DFT results

[r2SCAN] CeRh in Cmcm: density = 9.34 g/cm³, energy above competing phases = -62 meV/atom, cohesive energy = 5.50 eV/atom, states at Fermi level = 1.42 per eV per atom
[r2SCAN] Fe2Ir5Nb in I4/mmm: density = 17.20 g/cm³, energy above competing phases = 59 meV/atom, cohesive energy = 6.81 eV/atom, states at Fermi level = 0.58 per eV per atom
[r2SCAN] InNi2Sc2 in P4/mbm: density = 6.34 g/cm³, energy above competing phases = 14 meV/atom, cohesive energy = 4.48 eV/atom, states at Fermi level = 0.52 per eV per atom
[a learned potential, at 300 K with vibrations, on a structure that the potential relaxed and DFT didn't] KNaTe in Pnma: volume at 300 K with vibrations by a learned potential = 33.83 Å³ per atom [measured: volume 33.78 Å³/atom (diffraction)]
[r2SCAN+D4, averaged at 300 K] GaSe (gallium selenide) in P-6m2: mean hole mass = 0.40 mₑ [measured: hole mass 1.1 m_e (epsilon (AB stacking), in the basal plane, 85 K, ARPES)]
[r2SCAN] MgPd4In3 in Im-3m: magnetic moment = 0.00 μB/atom
[r2SCAN] HBO2 (metaboric acid) in R-3m: formation energy = -1.30 eV/atom [measured: HBO2 (phase not stated): formation enthalpy -804.6 kJ/mol (298 K)]
[r2SCAN] LiBiF6 (lithium hexafluorobismuthate) in R-3: density = 5.18 g/cm³, energy above competing phases = -108 meV/atom
[r2SCAN+rVV10, from the Fermi surface] CdCs3In8 in I-4m2: mean plasma frequency = 2.15 eV
[PBEsol] PbZrO3 (lead zirconate) in R3c: magnetic moment = 0.00 μB/atom
[DD-r2SCANH with spin-orbit coupling] Ti2NbO2N3 in C2/m: excess of the least direct gap over the band gap by DD-r2SCANH = 0.00 eV
[HSE06 with spin-orbit coupling] LiAlSe2 (lithium aluminum selenide) in Pna21: excess of the least direct gap over the band gap with spin-orbit coupling in HSE06 = 0.00 eV, overall share of the valence edge's spins on one axis in HSE06 = 100 %, valley splitting of the valence edge in HSE06 = 0.000 meV
[r2SCAN] 1T-Nb2CS2 in P-3m1: root-mean-square Fermi velocity = 5.82 10⁵ m/s, mean plasma frequency within the layers in r2SCAN = 4.70 eV
[r2SCAN] AgCN in R3m: density = 4.07 g/cm³, energy above competing phases = 475 meV/atom, cohesive energy = 4.62 eV/atom [measured: density 3.95 g/cm³ (given as specific gravity)]
[r2SCAN] KLa2Ta3O11 in P321: magnetic moment = 0.00 μB/atom
[r2SCAN] LaNiAsH in P4/nmm: formation energy = -0.94 eV/atom
[r2SCAN] CaHPd in P4/mmm: volume = 15.2 Å³/atom
[r2SCAN+rVV10] Bi4O13Re2 in P21 (remark: without LO-TO splitting): highest zone-center phonon = 995 cm-1
[r2SCAN] InGaSe2S in Cc (remark: without LO-TO splitting): highest zone-center phonon = 320 cm-1
[crystal optics for second-harmonic generation (r2SCAN's bands, shifted to HSE06's gap)] Bi2ZnTiO6 in R3, wavelength: 1550: walk-off of the best phase-matched direction at 1550 nm = 3.2 degrees, birefringence at 1550 nm = 0.123, shortest phase-matched harmonic = 427 nm
[r2SCAN] H3YZr2 in P4/nmm: density = 5.41 g/cm³, energy above competing phases = 84 meV/atom, cohesive energy = 4.23 eV/atom, states at Fermi level = 0.60 per eV per atom
[the Bethe-Salpeter equation (on r2SCAN's bands)] TiSnF6 in R-3: binding energy of the lowest singlet exciton by the Bethe-Salpeter equation = 1.032 eV, height of the first bright exciton above the lowest singlet = 0.000 meV, total oscillator strength of the first bright exciton = 0.71 per nm³, best-polarised oscillator strength of the first bright exciton = 2.1 per nm³, height of the lowest singlet exciton above the lowest triplet = 68.9 meV
[r2SCAN+rVV10] KSbSr2Te4 in C2/m: magnetic moment = 0.00 μB/atom
[r2SCAN+rVV10] BaS2Sn in P21/c: mean mass of the heavier carrier = 0.66 mₑ